With DFT (r2SCAN), we obtain for Cu3Au-type TiIr₃ (under 8 GPa pressure) a lattice parameter along the a axis of 3.821 angstrom, a density of 18.60 g cm⁻³, an average distance from each atom to its closest neighbor of 2.702 angstrom, a minimum first-shell distance around Ir of 2.702 angstrom, a longest Ir bond length in the first coordination shell of 2.702 angstrom and a ΔV/V of -2.346 %. Experimentally, TiIr3 (AuCu3 type, Pm-3m) at ambient pressure has a = 3.85 Å.

Calculations on monoclinic MnN₂Se₂ in C2/m (UUD spin structure) with PBEsol+SOC (remark: doubtful) yield an E − E(FM start) of 0.930 meV per Mn atom.

Calculations on hexagonal MoSn₂ in P6₂22 with TM (remark: doubtful: it includes the strain energy of another functional's geometry) yield a formation energy from the elements of -0.17 eV/atom.

Calculations on tetragonal CeBiTe in P4/nmm with DFT (PBEsol) yield an average volume per atom of 29.7 Å^3/atom.

With SCAN, we obtain for rhombohedral SrBi₂HfO₆ in R3 an average volume per atom of 15.5 Å^3/atom.

Calculations on orthorhombic Ta₂RuCo₃Ni₂ in Cmmm with mBEEF (remark: doubtful: it includes the strain energy of another functional's geometry) yield a formation energy from the elements of -0.28 eV/atom.

With hybrid DFT (HSE06), we obtain for rhombohedral In₂Ga₅P₆Sb in R3m ((0001)-plane biaxial strain: +1.5%) an εzz (z normal to the (0001) plane) of -0.455 %.

Calculations on MgInSnPb in P4mm with hybrid DFT (HSE06) yield a D(E) averaged from about 0.2 eV below to about 0.2 eV above EF of 0.354 states/eV per atom.

Calculations on BaLaTi2N5 in P4/mmm with BEEF-vdW yield a D(E) averaged from about 0.2 eV below to about 0.2 eV above EF of 0.635 states/eV per atom.

Calculations on orthorhombic MgTa₂S₄ in Pnnm with hybrid DFT (HSE06) yield a density of 6.904 g cm⁻³, an average distance from each atom to its closest neighbor of 2.467 angstrom, a lattice parameter along the a axis of 5.729 angstrom, a lattice constant b of 12.93 angstrom, a lattice parameter c of 3.340 angstrom and a mean distance between the tantalum site and the 6 closest atoms of 2.478 angstrom.

With LDA (VWN), we obtain for hexagonal niobium diselenide in P6₃/mmc a D(E) averaged from about 0.4 eV below to about 0.4 eV above EF of 0.631 states/eV per atom.

With PBEsol+SOC, we obtain for D019 Fe₃Ga in P6₃/mmc (uniaxially strained by +2% along [0001]) a D(E) averaged from about 0.2 eV below to about 0.2 eV above EF of 0.720 states/eV per atom, a max. atomic spin moment ms of 2.189 Bohr magnetons and a largest single-atom μ_orb (magnitude) of 0.053 Bohr magnetons. As measured, unstrained Fe3Ga (Fm-3m) has an ordered moment of 2.5 μB (for Fe).

Calculations on rhombohedral SrNiCl₆ in R3̄ with DFT (PBEsol) (remark: doubtful) yield a one-third of the trace of the high-frequency dielectric tensor of 7.170 and a mean long-wavelength refractive index of 2.678.

With PET-MAD-S 1.6 (machine-learned potential), we obtain for triclinic AlAsSSe₃ in P1 (uniaxially strained by +0.8% along [010]) an average volume per atom of 27.0 Å^3/atom.

Calculations on monoclinic MgHgZn₂TeSe₃ in Cm with HSE12s yield a calculated band gap of 1.85 eV.

Calculations on tetragonal V₂CrFe₉ in P4/mmm with MACE-MPA-0 (machine-learned potential) yield an average volume per atom of 11.1 Å^3/atom.